Formula & Space group & Theory & Result & lab value \\
\hline
K3HI2 & Pnma & HSE06 & calculated least direct gap 4.16 eV; calculated band gap with spin-orbit coupling 4.10 eV & - \\
CaGaAlSiN4 & P31 & HSE06 & calculated least direct gap 4.28 eV & - \\
Ga$_{5}$In$_{3}$O$_{9}$N$_{2}$ & #156 & HSE06 & calculated least direct gap 2.39 eV; calculated band gap with spin-orbit coupling 2.38 eV; density 6.58 g/cm³; energy above competing phases 27 meV/atom & - \\
Sr$_{2}$Si$_{3}$O$_{8}$ & #14 & HSE06 & calculated least direct gap 6.21 eV & - \\
mercury tungstate & #29 & HSE06 & calculated least direct gap 3.69 eV & - \\
BaCuScS3 & Cmcm & HSE06 & calculated least direct gap 2.00 eV; calculated band gap with spin-orbit coupling 1.76 eV & optical gap 2.06 eV (at an unstated temperature, by diffuse reflectance, on a powder), band gap 2.06 eV (powder, diffuse reflection spectroscopy) \\
Ac4Sb3F3 & R-3m & r2SCAN & calculated least direct gap 0.91 eV & - \\
ordered Hf$_{14.5}$Ti$_{0.5}$O$_{16}$N$_{9}$ & #8 & HSE06 & calculated least direct gap 1.37 eV; calculated band gap with spin-orbit coupling 1.34 eV & - \\
thorium tin selenide (ThSnSe$_{3}$) & #63 & HSE06 & calculated least direct gap 0.90 eV; calculated band gap with spin-orbit coupling 0.82 eV & - \\
hafnium palladium antimonide (Hf$_{3}$Pd$_{3}$Sb$_{4}$) & #220 & HSE06 & calculated least direct gap 1.26 eV & - \\
luzonite (Cu$_{3}$AsS$_{4}$) & - & HSE06+D3 & calculated least direct gap 1.36 eV; calculated band gap with spin-orbit coupling 1.20 eV; density 4.64 g/cm³; energy above competing phases -35 meV/atom & band gap 1.2 eV, density 4.4 g/cm³ (luzonite, specific gravity of mineral) \\
Ti$_{7}$Hf$_{3}$GdAsO$_{24}$ & #1 & HSE06 & calculated least direct gap 4.79 eV & - \\